{"compound": "MoLa₆O₁₂", "space_group": "R3̄", "system": "(101̄0) in-plane biaxial strain of +0.75%", "method": "DFT-r2SCAN", "volume [A^3/atom]": 16.1}
{"compound": "open-framework Si (Si24)", "space_group": "Cmcm", "system": "-0.5% biaxial strain in the (010) plane", "method": "mBJ", "theoretical energy gap [eV]": 1.15, "observed": "unstrained Si (Cmcm): band gap 1.29 eV (powder, optical absorption edge)"}